First-principles data

BaMg2Sb2 (space group No. 164), (0001) in-plane biaxial strain of +1.6% by GGA-PBEsol => out-of-plane strain ε_⊥ for the (0001) orientation -1.084 %
AlTi (space group P63/mmc) by EAM (force field) => G_H 23.65 GPa, VRH Young's modulus 62.38 GPa, stiffness matrix element C11 104.3 GPa, stiffness matrix element C12 54.06 GPa, stiffness matrix element C13 29.05 GPa, stiffness matrix element C33 90.20 GPa [measured: AlTi (P4/mmm): Young's modulus = 176 GPa (polycrystal, 298 K, stoichiometric binary); AlTi (γ, P4/mmm): shear modulus = 75.7 GPa (298 K)]
C4MoTaW2 (space group No. 25) by GGA-PBEsol => resistivity ρ at 300 K 19 μΩ-cm
V2W (space group No. 227) by GGA-PBEsol => ν (Hill average) 0.323, longitudinal acoustic velocity (polycrystalline average) 5.807 km/s, polycrystalline transverse sound velocity 2.967 km/s, Debye temperature (elastic) 412.6 K
α-CTa2, +2% uniaxial strain parallel to [0001] by MACE-MPA-0 (machine-learned potential) => V/N 14 Å³ per atom [measured: unstrained CTa2 (P-3m1): volume = 13.77 Å³/atom (293 K, diffraction)]
perovskite AlCTi3 by GGA-PBE (remark: without LO-TO splitting) => highest optical phonon frequency at Γ 682 cm^-1
AsGaP2Sb2 (space group No. 119) by GGA-PBEsol => mean density of states in a window of roughly ±0.2 eV centred on E_F 0.241 states/eV per atom
CN2NbTa2 (space group No. 156) by SevenNet-0 (machine-learned potential) => G_H 130.3 GPa, VRH Young's modulus 338.8 GPa, stiffness matrix element C11 435.9 GPa, stiffness matrix element C12 167.3 GPa, stiffness matrix element C13 174.7 GPa, stiffness matrix element C33 693.3 GPa
alpha-Hf, under an applied pressure of 2 GPa by GGA-PBEsol => ab-plane ρ × λ 15.09 10⁻¹⁶ Ω m², ρ_0λ along c 11.13 10⁻¹⁶ Ω m²
W2GeSi (space group P-6m2) by DFT-LDA => mean density of states in a window of roughly ±0.2 eV centred on E_F 0.327 states/eV per atom, mean carrier speed at the Fermi energy 4.542 10⁵ m/s
epsilon-NTa (space group No. 189) by GGA-PBEsol => V/N 11 Å³ per atom [measured: volume = 11.34 Å³/atom (diffraction)]
rock-salt AgBr by GGA-PBE => V/N 25 Å³ per atom [measured: volume = 24.04 Å³/atom (diffraction)]
AlN2Sc (space group No. 123), -1.5% uniaxial strain parallel to [110] by GGA-PBE => hole effective mass m_h* harmonically averaged over directions 0.284 m₀, strain energy per atom 2.543 meV atom⁻¹, uniaxial stress σ (positive in tension) -5.319 GPa
pyrite-type RuTe2 by PET-OMAD-S (machine-learned potential) => V/N 22 Å³ per atom [measured: volume = 21.75 Å³/atom (diffraction)]
L11 CuNi by GGA-PBEsol => ab-plane ρ × λ 6.064 10⁻¹⁶ Ω m², ρ_0λ along c 10.94 10⁻¹⁶ Ω m²
Al2CoNi (space group No. 123) by GGA-PBEsol => mean density of states in a window of roughly ±0.4 eV centred on E_F 0.582 states/eV per atom, spin polarisation of the electronic states near the Fermi level 0.29 %, max. atomic spin moment m_s 0.223 μB, excess enthalpy over a mechanical mixture of Pm-3m NiAl and Pm-3m CoAl 19.94 meV atom⁻¹
ZrSiTe (space group P4/nmm) by GGA-PBEsol => V/N 21 Å³ per atom [measured: volume = 21.66 Å³/atom (295 K, diffraction)]
hexagonal WC (space group P-6m2) by r²SCAN => ρ_0λ along c 32.04 10⁻¹⁶ Ω m²
rutile GeO2 (space group No. 136) by PET-OMAD-S (machine-learned potential) => stiffness matrix element C44 145.7 GPa, maximum zone-centre phonon frequency ω_max of the modelled cell 810.3 cm^-1, ν (Hill average) 0.260, longitudinal acoustic velocity (polycrystalline average) 8.082 km/s, polycrystalline transverse sound velocity 4.604 km/s, Debye temperature (elastic) 721.4 K [measured: C44 = 161.5 GPa (rutile structure, 298 K), Poisson's ratio = 0.26 (tetragonal, isotropic average), longitudinal speed of sound = 8.56 km/s (rutile, 298 K), transverse speed of sound = 4.902 km/s (rutile, 293 K, Hill average of single-crystal elastic constants, ultrasonic pulse), Debye temperature = 773.3 K (rutile, 293 K, from elastic constants, Hill average of single-crystal elastic constants, ultrasonic pulse)]
B3 OZn by PBE0@PBE => computed E_g 3.2 eV [measured: band gap = 3.27 eV (zinc blende)]
cubic BaF2 (space group No. 225) by GGA-PBEsol => unit-cell edge length a 6.131 Å, ρ 5.054 g/cc, mean distance to the closest neighbouring atom 2.655 Å [measured: a = 6.2 Å (cubic, 300 K), density = 4.88 g/cm³ (single crystal)]
3R-AgInO2 by GGA-PBEsol (remark: without LO-TO splitting) => highest optical phonon frequency at Γ 601 cm^-1 [measured: highest zone-centre phonon = 614 cm⁻¹ (3-layer polytype, powder, Raman)]
WMoSi4 (space group P4/mmm) by GGA-PBEsol => compression modulus 226 GPa
N4Ti3Zr (space group No. 221) by PW91 => V/N 10 Å³ per atom
AuCu3-type Ga3Sc, (111) in-plane biaxial strain of -2.25% by GGA-PBEsol => resistivity ρ at 300 K 11 μΩ-cm
MoTi (space group No. 221) by DFT-LDA => V/N 15 Å³ per atom
graphite (C) (space group No. 194), (0001) in-plane biaxial strain of +0.5% by rev-vdW-DF2 => G_H 119.7 GPa, VRH Young's modulus 285.0 GPa, stiffness matrix element C11 1033 GPa, stiffness matrix element C12 165.4 GPa, stiffness matrix element C13 -7.14 GPa, stiffness matrix element C33 42.52 GPa [measured: unstrained C (graphite, P63/mmc): shear modulus = 9.7 GPa (polycrystal, 298 K, isotropic graphite, extrapolated to zero porosity), Young's modulus = 1000 GPa (single crystal, whisker, tensile along whisker axis), C11 = 1060 GPa (298 K, highly ordered pyrolytic graphite, in air), C12 = 180 GPa (single crystal, 293 K), C13 = 15 GPa (298 K, highly ordered pyrolytic graphite, in air), C33 = 36 GPa]
NbW3 (space group No. 225) by GGA-PBE => V/N 16 Å³ per atom
Al3IrNiPt (space group No. 99) by GGA-PBEsol => stiffness matrix element C33 230.6 GPa, stiffness matrix element C44 116.1 GPa, orientationally averaged unscreened plasma frequency 5.275 eV, Drude ħω_p (ab-plane component) 5.359 eV, ħω_p,c 5.103 eV, (ρλ)_avg over directions 12.80 10⁻¹⁶ Ω m²
AlGa3Sb4 (space group No. 215) by GGA-PBEsol (remark: doubtful: the gap is so narrow that the bands may be inverted) => hole effective mass m_h* harmonically averaged over directions 0.051 m₀
CsCl-type CsI by SCAN => V/N 48 Å³ per atom [measured: volume = 47.62 Å³/atom (diffraction)]
AlGaN2 (space group No. 156), (0001) in-plane biaxial strain of +2.4% by GGA-PBE => average electron effective mass 0.22 m₀